Crystal & Symmetry & System & expt. & Functional & Remark & Result \\
\hline
UCaO4 & R-3m & neutral F interstitial, 24-atom cell & - & M06-SX & - & theoretical widest gap near the Fermi level 3.060 eV; theoretical gap between filled and empty levels 0.945 eV; net spin moment of the cell 1 μB; largest spin moment on one atom 0.565 μB \\
As4CuLa2Ni3 & P-4m2 & Li-on-Cu substitution (LiCu), 1-in-4 replacement & - & MACE-MPA-0 (machine-learned potential) & - & substitution energy -0.73 eV \\
In6AlGa3P4As6 & Pm & - & - & r2SCAN & - & hole mass (harmonic mean over directions) 0.117 m_e; energy of mixing from In3Ga2P2As3 and In3Al2P2As3 in the R3m structure -2.025 meV/atom \\
Hf5Ti5Ge6 & Amm2 & - & - & SG4 & - & density of states within about 0.4 eV of the Fermi level 0.617 states/eV per atom \\
S5TeZn6 & R3 & Cl-on-S substitution (ClS) (site 3 of 3), 1-in-20 replacement & - & r2SCAN+D3(BJ)-ATM & doubtful: it includes the strain energy of another functional's geometry & substitution energy 1.97 eV \\
Au4O4Si & P42/n & - & - & HSE06 & - & theoretical band gap 1.80 eV \\
AsSc3Te & P21/m & - & - & PBEsol & - & density of states within about 0.4 eV of the Fermi level 0.829 states/eV per atom \\
GeNiTi & Pnma & (010) surface, 5.6 Å thick film & - & LDA & - & work function 4.50 eV \\
chromium thiophosphate (CrPS4) & C2/m & isolated sheet, 1-layer & - & r2SCAN+rVV10 & - & largest spin moment on one atom 2.994 μB \\
Co2Pt & Pnma & (100) surface, 10.3 Å film & - & r2SCAN & - & surface energy 2.25 J/m2 \\
Mo13V2 & P-1 & - & - & PET-OMAD-S (machine-learned potential) & - & shear modulus (Hill average) 88.74 GPa; Young's modulus (Hill average) 238.0 GPa; Poisson's ratio (Hill average) 0.341; longitudinal speed of sound in a polycrystal 6.076 km/s; transverse speed of sound in a polycrystal 2.986 km/s; elastic Debye temperature 404.7 K \\
Pb4SSe2Te & C2/m & (001) surface, 21.3 Å film & - & HSE06@PBE & - & electron affinity 4.31 eV \\
delafossite AgInO2 & R-3m & - & band gap = 2.1 eV (3-layer polytype, powder, diffuse reflectance) & PBE0 & - & theoretical widest gap near the Fermi level 2.338 eV; theoretical gap between filled and empty levels 2.338 eV \\
Hf2S10VZr2 & C2/m & neutral native S interstitial (S_i), 30-atom cell, μ_i = μ_i(pure element) & - & r2SCAN+D3(BJ) & - & formation energy 1.18 eV \\
Al3CoCu2Li2Zr & Amm2 & - & - & PET-OMat-S (machine-learned potential) & - & volume 14.8 Å³/atom \\
KSbSr & P63/mmc & (11-20) surface, 11.5 Å thick film & - & PBEsol & - & electron affinity 2.60 eV \\